Simulation summary

Compound  Space group  System  Method  Remark  Result  observed
NaYTl₂Cl₆ (sodium yttrium thallium chloride)  R3̄  (101̄0)-oriented surface, thickness t = 8.7 Å  DFT (PBEsol)  -  surface formation energy 0.26 J/m^2  -
zinc-blende ZnTe  -  -  DFT (r2SCAN)  -  volume per atom 28.5 Å³ per atom  volume 28.22 Å³/atom (diffraction)
Sc2Co2Si  Immm  (100) surface, 7.5 Å film  DFT-LDA  -  work function 3.90 eV  -
Hf₂Ta₃V₂C₇ (hafnium tantalum vanadium carbide)  R3m  P incorporated on the C sublattice (P_C) (site 3 of 7), with 14.3% phosphorus  r2SCAN+rVV10  -  D(E) averaged from about 0.4 eV below to about 0.4 eV above E_F 0.432 states/eV per atom  -
Co-Al compound CoAl₃  P4₂/mnm  -  DFT (r2SCAN)  -  D(E) averaged from about 0.4 eV below to about 0.4 eV above E_F 0.297 states/eV per atom  -
Ti-In compound Ti₃In₂  R3̄m  (0001)-oriented surface, thickness t = 4.9 Å  HSE12s  -  net magnetic moment μ 0.75 μB/atom  -
NpS  Fm-3m  (001) surface, 8.1 Å film  DFT (PBEsol)  -  net magnetic moment μ 2.05 μB/atom  -
CsS₃ (cesium sulfide)  P1̄  -  DFT (r2SCAN)  -  volume per atom 31.8 Å³ per atom  volume 30.64 Å³/atom (diffraction)
Ca₂VO₄ (calcium vanadium oxide)  -  (010) surface slab, slab thickness of about 14 Å, surface indexed in the ordered cell  DFT (r2SCAN)  -  largest atomic spin magnetic moment 1.017 Bohr magnetons  -
VTiCN  R3m  O substituting for N (next to 6 Ti), 1 in 8  DFT (r2SCAN)  -  D(E) averaged from about 0.4 eV below to about 0.4 eV above E_F 0.479 states/eV per atom  -
Ag-Cu compound AgCu₇  I4/mmm  (100)-oriented surface, thickness t = 7.3 Å  DFT (PBEsol)  doubtful  work function 4.59 eV  -
CaBi  P4/mmm  neutral Bi interstitial, 32-atom cell, Bi-rich  DFT-LDA  doubtful: it includes the strain energy of another functional's geometry  energy of formation 0.67 eV  -
Co-Al compound CoAl₇  P2/m  -  SevenNet-l3i5 (machine-learned potential)  -  enthalpy of formation -0.10 eV/atom  -
Ti-Ni-Pt compound Ti₄NiPt  P4/mmm  -  DFT (PBEsol)  -  elastic tensor component C33 209.8 GPa; elastic tensor component C44 86.73 GPa; ν_H 0.315; speed of sound (longitudinal, polycrystalline) 5.566 km/s; polycrystalline transverse sound velocity 2.894 km/s; Debye temperature from elastic constants 392.2 K  -
Na₅Co₂S₄Br  I4mm  neutral native Co interstitial (Coᵢ), 36-atom supercell  hybrid DFT (HSE06)  doubtful  computed widest gap in the density of states around E_F 1.599 eV; computed energy gap between occupied and unoccupied states 1.599 eV; total spin moment m_s of the cell 1 Bohr magnetons; largest atomic spin magnetic moment 2.433 Bohr magnetons  -
Sc₄BiTe₂Se  P2/m  -  DFT (PBEsol)  -  cell parameter a 7.039 Å; unit-cell edge length b 4.039 Å; c lattice constant 7.062 Å  -
ilmenite NiTiO3  R-3  Zr substituting for Ni, 1 in 8  r2SCAN+rVV10  not the ground state  total spin moment m_s of the cell 12 Bohr magnetons; largest atomic spin magnetic moment 1.606 Bohr magnetons  -
MgZn₂Te₃ (magnesium zinc telluride)  P2₁  -  DFT (r2SCAN)  -  cell parameter a 6.252 Å; unit-cell edge length b 6.232 Å; c lattice constant 9.833 Å  -
Ba₂Au₂Al₆Si₃ (barium gold aluminum silicide)  I4mm  neutral vacancy on the Si sublattice (V_Si) (site 2 of 3), 26-atom supercell  r2SCAN+SOC  -  D(E) averaged from about 0.4 eV below to about 0.4 eV above E_F 0.261 states/eV per atom  -
HfNiP  Pnma  -  PBEsol+DMFT  -  max. long-lived d moment (PM state) 0.039 Bohr magnetons; largest unscreened (instantaneous) d-shell local moment 0.988 Bohr magnetons  -
Ba-Mg-Ag compound BaMgAg  I4/mmm  neutral vacancy on the Mg sublattice (V_Mg), 30-atom supercell  MGGAC  -  D(E) averaged from about 0.4 eV below to about 0.4 eV above E_F 0.748 states/eV per atom  -
La₄Cu₂O (lanthanum copper oxide)  I4/mmm  F incorporated on the O sublattice (F_O), substituted fraction x = 1/5  DFT (PBEsol)  -  ΔE_sub 0.69 eV  -
Ni₂Ge₃O₈  C2/m  (100)-oriented surface, thickness t = 14.1 Å  hybrid DFT (HSE06)  -  net magnetic moment μ 0.31 μB/atom  -
Hf-Au-Zn compound HfAu₂Zn  Fm3̄m  -  hybrid DFT (HSE06)  doubtful: it includes the strain energy of another functional's geometry  enthalpy of formation -0.46 eV/atom  -
Pt₄S₄Se₃Te  Pm  neutral vacancy on the Pt sublattice (V_Pt) (site 3 of 4), 24-atom supercell  r2SCAN+D3(BJ)  -  D(E) averaged from about 0.4 eV below to about 0.4 eV above E_F 0.211 states/eV per atom  -
HgZnS2  Pna21  (010) surface, 11.9 Å film  HISS  -  electron affinity χ 4.08 eV  -
Sc-Ti-Ir compound Sc₄TiIr₅  P4/mmm  (110)-oriented surface, thickness t = 8.7 Å  hybrid DFT (HSE06)  -  work function 4.25 eV  -
Sr-Ca-Au-Zn compound Sr₃CaAu₂Zn₆  Pm  -  DFT (PBEsol)  doubtful: the cell and its end members may not have kept one structure  energy of mixing ΔE_mix (reference states: Ca₂AuZn₃ and Sr₂AuZn₃, both in space group Cm) 1.124 meV atom⁻¹  -
Mg-Pt-Pd-Ga compound Mg₃PtPd₂Ga₃  P6̄2m  (101̄0)-oriented surface, thickness t = 18.0 Å  DFT (PBEsol)  -  surface formation energy 1.32 J/m^2  -
Ca-Hf-Ir compound CaHfIr  P4/nmm  Nb incorporated on the Hf sublattice (Nb_Hf), substituted fraction x = 1/8  DFT-LDA  -  D(E) averaged from about 0.4 eV below to about 0.4 eV above E_F 0.876 states/eV per atom  -
BaMgAu2Zn  -  (100) film, about 9 Å thick  WC  -  D(E) averaged from about 0.2 eV below to about 0.2 eV above E_F 0.544 states/eV per atom  -
wurtzite-stannite MgCu₂SiSe₄  -  W incorporated on the Si sublattice (W_Si), with 12.5% tungsten  DFT (r2SCAN)  -  total spin moment m_s of the cell 2 Bohr magnetons; largest atomic spin magnetic moment 1.242 Bohr magnetons  -